Si substituting for Cu (Si_Cu) in Sr2CuO3 (Immm, #71) (1-in-5 replacement) was studied in r2SCAN, where its lattice constant a equals 3.476 Å, its lattice constant b equals 4.071 Å, its lattice constant c equals 12.47 Å, its mean distance from the doped site to its 4 nearest neighbours equals 1.708 Å and its change in volume per atom equals 1.637 %.

Within r2SCAN+rVV10, an ordered W0.5Mo0.5Al(110) slab (P4mm, #99) (film thickness 9.1 Å) (remark: doubtful: it includes the strain energy of another functional's geometry) is found to have a surface energy of 2.29 J/m2.

Within PBEsol, Ge3Te4 (C2/m, #12) is found to have a density of states within about 0.2 eV of the Fermi level of 0.386 states/eV per atom, a shear modulus (Hill average) of 18.58 GPa, a Young's modulus (Hill average) of 48.53 GPa, a Poisson's ratio (Hill average) of 0.306, a longitudinal speed of sound in a polycrystal of 3.222 km/s and a transverse speed of sound in a polycrystal of 1.703 km/s.

Within GW (G0W0@r2SCAN), a neutral vacancy on the Se sublattice (V_Se) in ordered Cd0.5Zn0.5Se0.5Te0.5 (R3m, #160) (28 atoms/cell) is found to have a calculated widest gap near the Fermi level of 1.547 eV and a calculated gap between filled and empty levels of 1.547 eV.

Hf7C2N5 (I4/mmm, #139) was studied in PBEsol, where its energy of formation equals -1.67 eV/atom.

Within MS2, a freestanding sheet of PoBiBr (P3m1, #156) (number of layers: 2) (remark: doubtful) is found to have an ionization energy of 4.26 eV.

Within HSE12s, TiNb3C2P2 (P3m1, #156) is found to have a density of states within about 0.2 eV of the Fermi level of 0.241 states/eV per atom.

Within HSE06, a neutral vacancy on the P sublattice (V_P) (next to 4 Co and 2 Ni) in Co3NiP4 (Pm, #6) (32-atom simulation cell, with respect to the elemental phases) (remark: doubtful: it includes the strain energy of another functional's geometry) is found to have a defect formation energy of 0.71 eV.

beta-Al2TiO5 (Cmcm, #63) was studied in r2SCAN0, where its calculated widest gap near the Fermi level equals 5.953 eV and its calculated gap between filled and empty levels equals 5.953 eV.

Within r2SCAN, SnGe5Si8 (Imm2, #44) is found to have a lattice constant a of 3.950 Å, a lattice constant b of 3.956 Å and a lattice constant c of 39.27 Å.

Within r2SCAN+rVV10, the (100) surface of Rh2Si (Pnma) (5.4 Å film) is found to have a surface energy of 2.68 J/m2.

Mg3Y3LuCo2 (Pm, #6) was studied in OFR2 (remark: doubtful: it includes the strain energy of another functional's geometry), where its energy of formation equals -0.14 eV/atom.

Within r2SCAN+SOC, Sb substituting for Pd (Sb_Pd) (10-fold site) in Pd3S (Cmcm, #63) (4.17% Sb substitution) is found to have a density of states within about 0.4 eV of the Fermi level of 0.519 states/eV per atom.

Within HSE06, Pd substituting for Ni (Pd_Ni) (next to 4 Fe, 5 Ni and 3 Pt) in Fe3Co2Pt3Ni4 (Pm, #6) (1-in-8 replacement) is found to have a density of states within about 0.4 eV of the Fermi level of 0.232 states/eV per atom, a spin polarisation near the Fermi level of -16.21 %, a net spin moment of the cell of 36.81 μB and a largest spin moment on one atom of 3.564 μB.

In substituting for Zn in Sr2ZnSi2O7 (P-421m) (1 in 4) was studied in PBEsol, where its substitution energy equals 2.24 eV.

A neutral vacancy on the Br sublattice (V_Br) in a sheet of YFBr2 (36 atoms/cell) was studied in r2SCAN+rVV10 (remark: doubtful), where its electron affinity equals 3.49 eV.

Within SOGGA, Os substituting for Fe (Os_Fe) (10-fold site) in Fe6B2Si (Immm, #71) (1-in-24 replacement) (remark: doubtful: it includes the strain energy of another functional's geometry) is found to have a substitution energy of 0.69 eV.

an ordered Nb2BSn0.5Ge0.5(11-20) slab (P-6m2, #187) (film thickness 8.2 Å) was studied in BEEF-vdW (remark: doubtful: it includes the strain energy of another functional's geometry), where its surface energy equals 2.44 J/m2.

The (100) surface of Li2MgTiO4 (I-4m2) (10.1 Å film) was studied in SOGGA, where its electron affinity equals 3.58 eV.

a TaCrN(10-10) slab (P31m, #157) (film thickness 13.1 Å) was studied in r2SCAN (remark: doubtful), where its calculated band gap equals 0.00 eV.

Within r2SCAN+D3(BJ), a neutral vacancy on the Zn sublattice (V_Zn) in Zn2Ga3Al6 (R-3m, #166) (44 atoms/cell) is found to have a density of states within about 0.4 eV of the Fermi level of 0.323 states/eV per atom.

A neutral vacancy on the Li sublattice (V_Li) in Heusler LiRhGa2 (64-atom simulation cell, with respect to the elemental phases) was studied in PET-MAD-S 1.6 (machine-learned potential), where its defect formation energy equals 0.65 eV.

Within WC, a Tl2HgSnTe4(100) slab (I-42m, #121) (film thickness 12.6 Å) is found to have a calculated smallest direct gap of 0.802 eV.

an ordered Zr0.5Ti0.5Mn2(10-10) slab (P-3m1, #164) (film thickness 4.1 Å) was studied in LDA+SOC, where its net moment equals 0.76 μB/atom.

Within r2SCAN, B2 TiRu (Pm-3m) is found to have a volume of 14.5 Å³/atom. Experiment gives TiRu (Pm-3m) a volume of 14.42 Å³/atom (diffraction).

The (0001) surface of CdSb2 (P-3m1) (21.9 Å film) was studied in vdW-DF3-opt1 (remark: doubtful: it includes the strain energy of another functional's geometry), where its surface energy equals 0.91 J/m2.

A neutral In-on-P antisite (In_P) in In2GaP2As (P-3m1, #164) (24-atom simulation cell, with respect to the elemental phases) was studied in r2SCAN, where its defect formation energy equals 0.19 eV.

As substituting for N (As_N) in Ba4N2F (R-3m, #166) (1-in-8 replacement) was studied in PBEsol, where its density of states within about 0.4 eV of the Fermi level equals 0.295 states/eV per atom.

a D1a MoNi4(101) slab (film thickness 6.0 Å) was studied in r2SCAN, where its mean distance to the nearest neighbour equals 2.407 Å, its distance between the film's outermost nuclei equals 5.099 Å and its shortest distance between two atoms equals 2.384 Å.

A neutral vacancy on the C sublattice (v_C) in NbV2C2 (R-3m, #166) (35 atoms/cell) was studied in PBEsol+DMFT, where its largest lasting moment of a d shell in the paramagnet equals 0.231 μB and its largest instantaneous moment of a d shell equals 1.817 μB.

La substituting for Sr (La_Sr) (site 3 of 3) in Sr5CaZn6 (C2/m, #12) (1-in-15 replacement) was studied in r2SCAN, where its substitution energy equals -0.47 eV.

Within r2SCAN, a neutral vacancy on the Co sublattice (V_Co) in B2 ZrCo (32 atoms/cell) (remark: not the ground state) is found to have a density of states within about 0.4 eV of the Fermi level of 0.622 states/eV per atom, a spin polarisation near the Fermi level of 53.83 %, a net spin moment of the cell of 13.66 μB and a largest spin moment on one atom of 1.521 μB.